Calculated properties

MACE-MPA-0 (machine-learned potential) run on tetragonal ZnFe₆Ge (No. 123) finished: Hill-averaged shear modulus GH = 55.80 GPa, E_Hill = 150.3 GPa, single-crystal elastic constant C11 = 192.5 GPa, single-crystal elastic constant C12 = 142.7 GPa, single-crystal elastic constant C13 = 153.0 GPa, single-crystal elastic constant C33 = 192.9 GPa
HSEsol run on monoclinic Cu₃Pt₂Co₂ (No. 12) finished: density of states N(E) averaged over approximately EF ± 0.2 eV = 0.312 states/eV per atom, spin polarization P close to the Fermi level = -25.67 %, maximum local spin moment = 2.367 Bohr magnetons
PBEsol run on tetragonal Al₂IrCo (No. 139) finished: computed bandgap energy = 0.00 eV
r²SCAN run on trigonal Al₂GaAs₃ (No. 156) finished: aggregate shear-wave velocity VS = 3.295 km s⁻¹, Debye temperature from elastic wave velocities = 383.8 K
SCAN+rVV10 run on Sn2Pb2HgSe5 (Cm) (remark: doubtful: it includes the strain energy of another functional's geometry) finished: E_form = -0.38 eV/atom
LDA run on tetragonal GaLiSe₂ (No. 129), Pccm-ordered, unlike-pair fraction 0% (remark: doubtful: it includes the strain energy of another functional's geometry) finished: total energy with respect to the Ibam-ordered phase = 275.6 meV per atom
HSE06 run on rhombohedral TaLi₇O₆ (No. 146), under +4.5% shear between [11-20] and [1-100] finished: ⟨dNN⟩ = 1.911 Å, distance from tantalum to the closest atom in its first coordination shell = 1.974 Å, longest Ta bond length in the first coordination shell = 2.030 Å
HSE12 run on hexagonal LiBaSi (No. 194), using the BaZnSi cell parameters finished: computed bandgap energy = 0.00 eV
PBEsol run on monoclinic SnMgP₂O₈ (No. 12), under biaxial strain of +1% in the (010) plane, other dimensions fixed (remark: doubtful) finished: hole effective mass mh* harmonically averaged over directions = 1.997 m_e
PBEsol run on tetragonal Hg₃Zr₂Hf (No. 139) finished: cell volume per atom = 20.7 A^3/atom
GW (G0W0@HSE06) run on rhombohedral SnZnNa₂Cl₆ (No. 146), using the Na₂CdSnCl₆ cell parameters finished: computed bandgap energy = 4.94 eV
LDA run on L10 NiPt (P4/mmm), +2.4% biaxial strain in the (100) plane finished: density of states N(E) averaged over approximately EF ± 0.2 eV = 1.820 states/eV per atom, mean magnitude of the group velocity on the Fermi surface = 2.863 10⁵ m/s, spin polarization P close to the Fermi level = -23.28 %, maximum local spin moment = 0.454 Bohr magnetons, elastic strain energy = 18.33 meV per atom, average of the two in-plane principal stresses (tension taken as positive) = 9.112 GPa [lab value: unstrained Ni0.5Pt0.5 (alloy, Fm-3m): ordered moment 0.28 μB (for Ni, magnetic diffuse neutron scattering)]
PBEsol run on tetragonal Cu₆CaAs₂ (No. 123) finished: cell volume per atom = 14.9 A^3/atom
HSE06 run on normal spinel Al₂MgO₄, -1.5% [111] uniaxial strain finished: optical reflectivity at a wavelength of 589 nm = 5.791 %, RI at 589 nm = 1.634, extinction coefficient at 589 nm = 0.000, RI at 193 nm = 1.781, extinction coefficient at 193 nm = 0.000 [lab value: unstrained Al2MgO4 (spinel, Fd-3m): refractive index 1.719 (at 589 nm, artificial)]
AM05 run on tetragonal AgMgRbTe₂ (No. 119) finished: B0 = 20 GPa
SG4 run on orthorhombic Ti₄Sn₃SrO₁₂ (No. 38), -1% [010] uniaxial strain (remark: doubtful) finished: effective mass of electrons = 1.25 m_e
LC-ωPBE run on triclinic C₁₁H₂₄Cl₆Ga₂Te₂ (No. 2) finished: computed smallest direct gap = 10.26 eV
PBEsol run on hexagonal GaZnLa (No. 186) finished: density of states N(E) averaged over approximately EF ± 0.2 eV = 0.180 states/eV per atom
PBEsol run on Ta2MnPd9 (P4/mmm) (remark: without LO-TO splitting) finished: highest phonon wavenumber at q = 0 (without LO–TO splitting) = 221 cm^-1
PBEsol run on trigonal Mn₂PbF₆ (No. 162) finished: net magnetic moment μ = 1.11 μ_B/atom
r²SCAN run on TiSn2NbS8 (P3m1) (remark: doubtful: it includes the strain energy of another functional's geometry) finished: E_form = -0.90 eV/atom
r²SCAN+SOC run on monoclinic ordered CuBa₀.₅Sr₀.₂₅Ca₀.₂₅Bi (No. 12) (remark: doubtful: it includes the strain energy of another functional's geometry) finished: E_form = -0.61 eV/atom
HSE06 run on cubic ordered Sc₀.₂₅Al₀.₇₅N (No. 215) finished: unit-cell edge length a = 4.495 Å, density ρ = 3.327 g/cc, ⟨dNN⟩ = 1.931 Å
HSE06 run on SrAuO2 (C2/m) finished: E_form = -1.53 eV/atom
HSE06 run on monoclinic PuNaKCl₆ (No. 8), +2% isotropic strain within the (001) plane finished: net magnetic moment μ = 0.44 μ_B/atom
GAM run on monoclinic HfSi₄C₄Sn (No. 8), +3% isotropic strain within the (001) plane finished: cell volume per atom = 13.4 A^3/atom
MACE-MPA-0 (machine-learned potential) run on tetragonal YLaBa₈N₁₀ (No. 75) finished: B0 = 43 GPa
rev-vdW-DF2 run on InGa7Te2Se6 (P3m1), +2.4% biaxial strain in the (0001) plane (remark: doubtful: the gap is so narrow that the bands may be crossed or inverted) finished: computed bandgap energy = 0.04 eV
SevenNet-0 (machine-learned potential) run on Zn5In2Se8 (I-4m2) finished: cell volume per atom = 26.0 A^3/atom
HSE06+D3(BJ) run on trigonal Nb₃TiS₈ (No. 164), -3% isotropic strain within the (0001) plane finished: computed bandgap energy = 0.00 eV
rev-vdW-DF2 run on rhombohedral SrCl₂ (No. 166) finished: computed smallest direct gap = 4.916 eV [lab value: SrCl2 (Fm-3m): band gap 7.5 eV]
LDA run on triclinic HgCaBaP₂ (No. 1), P1-ordered, unlike-pair fraction 64% (remark: doubtful: it includes the strain energy of another functional's geometry) finished: E_form = -0.96 eV/atom